According to DFT-PBEsol, nickel has a D(EF) of 1.674 states/eV per atom, a mean Fermi speed of 2.902 10⁵ m/s, a spin polarization P close to the Fermi level of -80.49 % and a highest spin moment of any atom of 0.628 Bohr magnetons. When it is measured, the ordered moment is 0.62 μB (for Ni, neutron scattering). At the WC level, Li2La (space group Fd-3m, cubic) shows a bulk modulus K of 21 GPa. At the DFT-PBE level, Ga2AlP3 (space group P3m1, trigonal) (at the lattice parameters of Ga2AlAs3) shows a harmonic mean of the directional hole effective masses of 0.191 m0. At the PBE0@PBE level, GeSi2N4 (space group P21/m, monoclinic) (+4.5% shear, axes [010] and [100]) shows a theoretical Eg (direct) of 5.874 eV. According to MACE-MPA-0 (machine-learned potential), In4NPAs2 (space group R3m, rhombohedral) has a cell volume per atom of 25.1 Å3/atom. At the DFT-PBE level, BaSrZrSnO6 (space group Pmmm) (remark: doubtful: it includes the strain energy of another functional's geometry) shows a formation energy per atom of -2.67 eV/atom. At the BLYP level, Pb3Ti2SnO9 (space group Cm, monoclinic) shows a cell volume per atom of 15.6 Å3/atom. According to DFT-PBE, ordered Cd0.25Zn0.75O (space group Amm2, orthorhombic) (remark: doubtful: the gap is so narrow that the bands may be inverted) has a harmonic mean of the directional hole effective masses of 0.172 m0. At the PET-MAD-S 1.6 (machine-learned potential) level, Na2CdSi (space group F-43m, cubic) (remark: without LO-TO splitting) shows a maximum zone-center phonon frequency (no LO-TO splitting) of 217 cm^-1. At the MACE-MPA-0 (machine-learned potential) level, elemental rhodium shows a VRH shear modulus G of 149.2 GPa, a Young's modulus (Voigt–Reuss–Hill average) of 383.6 GPa, a C11 of 441.1 GPa, a C12 of 225.9 GPa and a C44 of 185.8 GPa. Experimentally, it has a shear modulus of 150 GPa (298 K), a Young's modulus of 379 GPa (293 K, low reliability), a C11 of 413 GPa (single crystal), a C12 of 194 GPa (single crystal) and a C44 of 184 GPa (fcc, 300 K). According to AM05, ordered SrHf0.5Ti0.5O3 (space group P4/mmm, tetragonal) (remark: doubtful) has a harmonic mean of the directional hole effective masses of 1.245 m0. At the PET-OMat-S (machine-learned potential) level, ordered Ga0.2Al0.8P (space group R3m, rhombohedral) shows a VRH shear modulus G of 48.01 GPa, a Young's modulus (Voigt–Reuss–Hill average) of 120.2 GPa, a C11 of 153.1 GPa, a C12 of 49.61 GPa, a C13 of 39.56 GPa and a C33 of 162.9 GPa. According to DFT-PBEsol, Zr3HfO8 (space group Amm2) has a cell volume per atom of 11.0 Å3/atom. At the DFT-PBEsol level, La2Ru3Pt3B4 (space group P6/mmm, hexagonal) (under biaxial strain of -3% in the (10-10) plane, other dimensions fixed) shows a mean NN distance of 2.247 angstrom, a minimum first-shell distance around La of 2.766 angstrom and a largest La–ligand distance in the first coordination shell of 3.306 angstrom. At the DFT-PBE level, CaFe2HfO6 (space group R32, rhombohedral) shows a net magnetic moment μ of 0.60 μB/atom. According to GFN1-xTB (tight binding), ordered W0.75Mo0.25Se2 (space group Pmm2, orthorhombic) ((010) plane strained biaxially by -0.75%) has a CBM effective mass of 0.62 m0. At the DFT-PBEsol level, HfMoNi (space group Imma, orthorhombic) shows a DOS within ~0.2 eV of EF of 1.101 states/eV per atom. At the DFT-r2SCAN level, rutile NbO2 (space group P42/mnm) shows a DOS within ~0.2 eV of EF of 0.465 states/eV per atom, a VRH shear modulus G of 103.6 GPa, a Young's modulus (Voigt–Reuss–Hill average) of 274.2 GPa, a C11 of 354.0 GPa, a C12 of 262.3 GPa and a C13 of 185.5 GPa. As measured, NbO2 (tetragonal, I41/a) has a shear modulus of 97.19 GPa (296 K, Hill average from single-crystal constants, ultrasonic pulse). According to PET-OMAD-S (machine-learned potential), Pb2CGe (space group R3m, rhombohedral) has a C44 of 19.63 GPa. At the MACE-MPA-0 (machine-learned potential) level, Ag5PdSn2 (space group Pmm2) shows a lowest optical phonon frequency at Γ (imaginary shown as negative) of 39.41 cm^-1. At the DFT-PBEsol level, K10N3I (space group P-6m2, hexagonal) (uniaxial strain ε = +2.4% along [0001]) shows a mean transverse strain ε_trans of -0.402 %. According to DFT-PBEsol, a sheet of plumbous oxide (biaxially strained in plane by +1.5%) (remark: without LO-TO splitting) has a maximum zone-center phonon frequency (no LO-TO splitting) of 465 cm^-1. According to PET-MAD-S 1.6 (machine-learned potential), a sheet of Sb2SeTe2 (biaxially strained in plane by +1.2%) has a lowest optical phonon frequency at Γ (imaginary shown as negative) of 40.39 cm^-1. According to SevenNet-0 (machine-learned potential), Si6C5Ge (space group P3m1) has a cell volume per atom of 11.8 Å3/atom.